We ran rVV10 on rhombohedral Sn2BiSbSe5 (space group No. 160) (remark: without LO-TO splitting) and found that its highest phonon wavenumber at q = 0 (without LO–TO splitting) is 182 cm^-1. We ran rigid-ion Morse (force field) on orthorhombic Li2ZrO3 (lithium metazirconate) (space group No. 65) and found that its lowest optical phonon frequency at Γ (imaginary shown as negative) is 174.2 cm^-1. When trigonal CaGa2Si2 (space group No. 164) is calculated with PET-OMat-S (machine-learned potential), the volume is 21 A^3/atom. We ran hybrid DFT (HSE06) on monoclinic AgPbAlTe3 (space group No. 8) (on the lattice of AgCdAlTe3) and found that its calculated direct gap E_g,dir is 1.636 eV. We ran hybrid DFT (HSE06) on rhombohedral CsKRbLaI6 (space group No. 146) and found that its calculated electronic band gap is 4.8 eV. We ran HSEsol on rhombohedral TeS2 (tellurium disulfide) (space group No. 166) (+2.4% uniaxial strain along [11-20]) and found that its calculated direct gap E_g,dir is 0.967 eV. We ran hybrid DFT (HSE06) on tetragonal SrFe2SiP (space group No. 107) and found that its volume is 16 A^3/atom. When orthorhombic KTlAgTaSe4 (space group No. 23) is calculated with hybrid DFT (HSE06) (remark: without LO-TO splitting), the highest phonon wavenumber at q = 0 (without LO–TO splitting) is 269 cm^-1. When cubic MgPtAgIn (space group No. 216) is calculated with hybrid DFT (HSE06), the formation energy from the elements is -0.5 eV per atom. We ran PBEsol+SOC on cubic TiNbVW (space group No. 216) (+1.5% biaxial strain in the (001) plane, other dimensions held) and found that its average DOS within approximately ±0.2 eV of the Fermi level is 1.748 states/eV per atom and its average v_F is 3.603 10⁵ m/s. When cubic Mg3NiO4 (space group No. 221) is calculated with DFT-PBEsol, the net spin moment is 0.0 μB per atom. We ran EAM (force field) on cubic Au (gold) (space group No. 225) (+3% uniaxial strain along [110]) and found that its strain energy is 3.546 meV/atom and its uniaxial stress (tension positive) is 1.925 GPa. When tetragonal ordered In0.4Al0.6As (space group No. 119) (at 2 GPa) is calculated with DFT (r2SCAN), the volume is 24 A^3/atom. We ran DFT (r2SCAN) on NaSbSe2 (space group R-3m) and found that its lowest optical phonon frequency at Γ (imaginary shown as negative) is 48.15 cm^-1. When trigonal BaZrV2O8 (space group No. 164) is calculated with hybrid DFT (HSE06), the volume is 17 A^3/atom. We ran DFT (r2SCAN) on In4Ga2As3Sb3 (space group P3m1) (-1% uniaxial strain along [1-100]) and found that its lowest optical phonon frequency at Γ (imaginary shown as negative) is 25.31 cm^-1. When OsAlCl6 (space group R-3m) is calculated with r2SCAN+rVV10 (remark: not the ground state), the largest local spin magnetic moment μ_spin is 0.689 Bohr magnetons. We ran MS-B86bl on orthorhombic Rb2CuBr3Cl (space group No. 38) (remark: not the ground state; doubtful) and found that its average electron effective mass is 1.57 m_0. We ran PET-OMat-S (machine-learned potential) on tetragonal PtRhAl2 (space group No. 139) and found that its lowest optical phonon frequency at Γ (imaginary shown as negative) is 59.92 cm^-1. When trigonal Mg2Pd3Ga (space group No. 164) is calculated with r2SCAN+SOC, the volume is 15 A^3/atom. When orthorhombic ordered Ta0.5Nb0.5Bi (space group No. 25) (-2% biaxial strain in the (010) plane) is calculated with DFT (r2SCAN), the volume is 23 A^3/atom. We ran DFT-PBEsol on hexagonal Hf4AsC2S (space group No. 187) and found that its formation energy from the elements is -1.2 eV per atom. We ran DFT-PBEsol on monoclinic MnHgCl2 (space group No. 12) and found that its directionally averaged hole effective mass (harmonic mean) is 0.722 m_0, its Hill-averaged shear modulus G_H is 6.01 GPa, its isotropic Young's modulus in the Voigt–Reuss–Hill (VRH) scheme is 15.38 GPa, its largest local spin magnetic moment μ_spin is 4.393 Bohr magnetons, its isotropic Poisson ratio (VRH) is 0.279 and its longitudinal wave velocity of the polycrystalline aggregate is 1.922 km s⁻¹. When Li3Co4Ni2Ge3 (space group Imm2) is calculated with DFT-PBEsol, the bulk modulus is 167 GPa. We ran DD-RSH-CAM on tetragonal MgNaAgSnS4 (space group No. 82) and found that its calculated direct gap E_g,dir is 3.332 eV. We ran rVV10 on Bi3SbS3Te3 (space group Pm) (-1.6% uniaxial strain along [010]) and found that its volume is 31 A^3/atom. We ran hybrid DFT (HSE06) on triclinic Au2HgGeTeSSe2 (space group No. 1) (on the lattice of Ag2HgGeTeSSe2) (remark: doubtful: this method may have relaxed the cell to another structure than the given one) and found that its calculated direct gap E_g,dir is 1.526 eV. We ran DFT-PBEsol on Cr2IrRh (space group P4/mmm) (remark: doubtful: the cell and its end members may not have kept one structure) and found that its formation energy referenced to the P4/mmm phases of CrRh and CrIr is -4.945 meV/atom. When orthorhombic Ti4NiAg (space group No. 65) (on the lattice of Ti4PdAg) is calculated with hybrid DFT (HSE06), the calculated electronic band gap is 0.0 eV. When KAuS (space group Cmcm) is calculated with hybrid DFT (HSE06), the calculated direct gap E_g,dir is 3.184 eV. We ran OFR2 on L12 TiPd3 (space group No. 221) (-1.5% biaxial strain in the (111) plane) and found that its volume is 14 A^3/atom. When unstrained TiPd3 (Pm-3m) is measured, the volume is 13.94 Å³/atom (diffraction). We ran DFT (r2SCAN) on Ti6Mn4FeRu (space group I4/mmm) (remark: doubtful) and found that its volume is 14 A^3/atom.